Simulation summary

Task: estimate the PBE+D3(BJ) result for HfTaSe₄ (C2/m, monoclinic) (under biaxial strain of -3% in the (001) plane).
Answer: mean atomic volume 21.4 Å^3/atom

Task: estimate the GW (G0W0 from LDA) result for KI (Fm-3m) (at 3 GPa).
Answer: computed smallest direct gap 6.312 eV
In experiments on KI (NaCl structure, Fm-3m) at ambient pressure, the band gap is 6.07 eV.

Q: What does DFT-r2SCAN give for BAlPSb (P3m1) (at 4 GPa)?
A: The D(E) averaged from about 0.4 eV below to about 0.4 eV above EF is 0.076 states/eV per atom.

Task: estimate the GFN1-xTB (tight binding) result for ordered Sn₀.₅Ge₀.₄Si₀.₁ (Cm, monoclinic) (remark: without LO-TO splitting).
Answer: maximum zone-center phonon frequency (no LO-TO splitting) 347 cm^-1

Task: estimate the DFT-PBE result for ordered PbS₀.₁₂₅Se₀.₈₇₅ (Amm2, orthorhombic).
Answer: electron band mass 0.16 m_0

Q: What does PET-MAD-S 1.6 (machine-learned potential) give for GeSi3 (R3m) (remark: without LO-TO splitting)?
A: The maximum zone-center phonon frequency (no LO-TO splitting) is 495 cm^-1.
In the lab, Si0.75Ge0.25 (diamond-type random alloy, Fd-3m) shows a highest zone-centre phonon of 502 cm⁻¹ (film, 300 K, Raman scattering).

Task: estimate the PBE+D3(BJ) result for NbW₃Se₈ (Imm2, orthorhombic) (under biaxial strain of +2% in the (010) plane) (remark: doubtful).
Answer: D(E) averaged from about 0.4 eV below to about 0.4 eV above EF 0.258 states/eV per atom

Q: What does r2SCAN+D3(BJ) give for arsenic triiodide (R3̄, rhombohedral) (at 4 GPa)?
A: The electron band mass is 0.37 m_0.

Task: estimate the DFT-PBE result for HfVB₂ (P6₃/mmc, hexagonal).
Answer: max. atomic spin moment ms 0.000 μ_B

Q: What does DFT-HSE06 give for LiH₄CoO₄ (P1̄, triclinic)?
A: The computed E_gap is 4.36 eV.

Task: estimate the PBE+D3(BJ) result for LuGaAl₂O₆ (C2/m, monoclinic).
Answer: ΔHf -2.82 eV/atom

Q: What does PBE+D3(BJ) give for WGe2 (I4/mmm)?
A: The ΔHf is -0.03 eV/atom.

Q: What does HSE06@PBE give for InGaY2N4 (I-4) (at 10 GPa)?
A: The computed E_gap is 3.06 eV.

Q: What does DFT-PBE give for FeCoPd (I4mm, tetragonal)?
A: The mean atomic volume is 13.0 Å^3/atom.

Task: estimate the HSE06@PBE result for Ga₅AlP₃As₃ (Cm, monoclinic) (under uniaxial strain of +1% in the [100] direction).
Answer: computed E_gap 1.87 eV

Task: estimate the DFT-PBE result for tetragonal BaFe2As2 (I4/mmm) (-1% biaxial strain in the (001) plane) (remark: doubtful).
Answer: D(E) averaged from about 0.2 eV below to about 0.2 eV above EF 0.696 states/eV per atom, E(ε) − E(0) 1.599 meV per atom and mean in-plane normal stress in the tension-positive convention -1.209 GPa

Q: What does rigid-ion Morse (force field) give for Mg₅Zn₂O₇ (R3̄m, rhombohedral) (under uniaxial strain of -2.25% in the [112̄0] direction)?
A: The E(ε) − E(0) is 4.139 meV per atom and the uniaxial normal stress (compression negative) is -6.369 GPa.

Task: estimate the DFT-PBEsol result for ordered In₀.₅Al₀.₅As (P6̄m2, hexagonal).
Answer: mean atomic volume 24.6 Å^3/atom

Q: What does PET-MAD-S 1.6 (machine-learned potential) give for Zr2Mo2C3Si (P63mc) (-2% uniaxial strain along [0001])?
A: The E(ε) − E(0) is 3.139 meV per atom and the uniaxial normal stress (compression negative) is -3.953 GPa.

Task: estimate the DFT-PBEsol result for TaW₂N₃ (Amm2, orthorhombic) (under biaxial strain of +3% in the (100) plane).
Answer: a-axis length 2.820 Å, b-axis lattice constant 2.959 Å, cell length c 15.38 Å, ρ 15.28 g/cm³, average nearest-neighbour interatomic distance 2.212 Å and d_min(Ta–first shell) 2.219 Å

Task: estimate the DFT (LDA) result for Al₂CS (R3m, rhombohedral).
Answer: mean atomic volume 15.0 Å^3/atom

Q: What does DFT (LDA) give for tetragonal barium titanate (under biaxial strain of +3% in the (100) plane)?
A: The lowest zone-centre optic mode frequency (negative when imaginary) is -233.0 cm^-1.

Task: estimate the DFT-PBEsol result for gallium nitride (+3% biaxial strain parallel to (112̄0), zero out-of-plane strain).
Answer: E(ε) − E(0) 27.34 meV per atom and mean in-plane normal stress in the tension-positive convention 11.84 GPa

Q: What does DFT-PBEsol give for GeSi₂ (P3m1, trigonal) (under uniaxial strain of +1% in the [0001] direction)?
A: The mean atomic volume is 21.0 Å^3/atom.